DFT results

ZrHf₂Se₆ (P-31m, No. 162), under 6 GPa / PBE+D3(BJ) / mean atomic volume: 22 Å³ per atom
ordered In₁.₅Al₁.₅N₂P (P3m1, No. 156), under 3 GPa / r2SCAN / mean atomic volume: 16 Å³ per atom
GeO, nanosheet / PBE (remark: without LO-TO splitting) / highest optical phonon frequency at Γ: 553 cm⁻¹
Ba3O2S (I4/mmm) / LDA / formation energy from the elements: -2.6 eV atom⁻¹
Pt₂PdSi₃ (P4mm, No. 99) / SevenNet-l3i5 (machine-learned potential) / lowest zone-centre optic mode frequency (negative when imaginary): 35.75 cm⁻¹
Ge4STe3 (Pm), +4.5% biaxial strain in the (010) plane / GW (G0W0 from PBE) (remark: doubtful: the cells may differ in a second way, such as a distortion that only some of them made, so their differences needn't come from the stated change) / calculated energy band gap: 0.5 eV
ordered Ga₀.₅Al₀.₅N (P3m1, No. 156) / GW (G0W0 from PBE) / calculated energy band gap: 4.3 eV
SnSrO₃ (Imma, No. 74) / r2SCAN (remark: doubtful: it includes the strain energy of another functional's geometry) / formation energy from the elements: -2.5 eV atom⁻¹
monteponite (CdO), ε = +1.6% along [110], all other strain components zero / PBEsol / ΔE vs. the undeformed cell: 2.056 meV atom⁻¹ / uniaxial stress (tension positive): 3.094 GPa
TaLaBa₂O₆ (R-3, No. 148) / PET-OMAD-S (machine-learned potential) / mean atomic volume: 16 Å³ per atom
GeSiO4 (C2), -3% biaxial strain in the (001) plane / PBEsol / mean atomic volume: 15 Å³ per atom
ordered Zr₀.₅Ti₀.₅S₂ (P-4m2, No. 115) / SevenNet-l3i5 (machine-learned potential) / mean atomic volume: 20 Å³ per atom
WSe₃ (P6/mmm, No. 191) / SevenNet-l3i5 (machine-learned potential) / formation energy from the elements: 0.2 eV atom⁻¹
Al₂NiTa (I-4m2, No. 119), [001] axis strained uniaxially by -3% / MACE-MPA-0 (machine-learned potential) / mean atomic volume: 15 Å³ per atom
Ti₃SnPb₂O₉ (P4/mmm, No. 123) / SevenNet-l3i5 (machine-learned potential) / formation energy from the elements: -2.3 eV atom⁻¹
AsP₃ (Cm, No. 8) / optB88-vdW / lowest zone-centre optic mode frequency (negative when imaginary): 104.1 cm⁻¹
ZrSe₂ (P4₂/nmc, No. 137) / PBEsol / formation energy from the elements: -1.1 eV atom⁻¹
WSeO6 (P4mm) / revTPSS (remark: doubtful: it includes the strain energy of another functional's geometry) / formation energy from the elements: -1.0 eV atom⁻¹
ordered Cd₀.₅Mg₀.₅S₀.₅Se₀.₅ (Pmm2, No. 25) / HSE06 / calculated minimum direct band gap: 2.635 eV
NbTaLaYO₈ (P2, No. 3) / MACE-MPA-0 (machine-learned potential) / bulk modulus B: 137 GPa
Sn2WCrS8, sheet, +4.5% biaxial strain in its plane / PET-OMat-S (machine-learned potential) / ΔE vs. the undeformed cell: 16.30 meV atom⁻¹ / average in-plane stress (tensile positive): 2.065 N/m
hercynite (Al₂FeO₄), [110] axis strained uniaxially by +2% / PBE / mean atomic volume: 10 Å³ per atom; vs experiment: unstrained Al2FeO4 (Fd-3m): volume 9.69 Å³/atom (diffraction)
Zn₃SSe₂ (Cmc2₁, No. 36), biaxial ε∥ = -1.5%, (100) plane / PBEsol / harmonic mean of the directional hole effective masses: 0.339 m0 / ΔE vs. the undeformed cell: 4.008 meV atom⁻¹ / avg. in-plane stress (+ = tension): -1.768 GPa
TiGeSi₂O₈ (Immm, No. 71), biaxial ε∥ = -1%, (100) plane / PBEsol / electron effective mass m*: 0.98 m0
AlAgTe₂ (R3m, No. 160) / PBE / formation energy from the elements: -0.3 eV atom⁻¹
AlInScN₃ (P3m1, No. 156), [1-100] axis strained uniaxially by -4.5% / PET-OMAD-S (machine-learned potential) / ΔE vs. the undeformed cell: 24.99 meV atom⁻¹ / uniaxial stress (tension positive): -17.34 GPa
ordered Al₀.₅Ga₀.₅BP₂ (P-42m, No. 111) / PBEsol / mean atomic volume: 16 Å³ per atom
TiO₂ (P3₁21, No. 152) / r2SCAN / calculated minimum direct band gap: 3.960 eV; vs experiment: TiO2 (anatase, I41/amd): smallest direct gap 3.98 eV (experiment quoted from earlier work)
fluorite-type CuAl₂, biaxial ε∥ = -1%, (001) plane / PET-OMAD-S (machine-learned potential) / ΔE vs. the undeformed cell: 1.689 meV atom⁻¹ / avg. in-plane stress (+ = tension): -1.724 GPa
AlMgPO₅ (P2₁/c, No. 14), strained +1.12% in shear between [010] and [001] / r2SCAN / ΔE vs. the undeformed cell: 0.238 meV atom⁻¹ / σ_shear: 0.547 GPa
RuMo (P-6m2, No. 187), biaxial ε∥ = -3.6%, (0001) plane / r2SCAN (remark: without LO-TO splitting) / highest optical phonon frequency at Γ: 145 cm⁻¹
Cu3Au-type PtNi₃ / PBE / magnetic moment per atom: 0.6 μ_B/atom; vs experiment: saturation moment per atom 0.38 μB (Cu3Au type (L1_2), ordered, annealed, ordered; extrapolated to 0 K)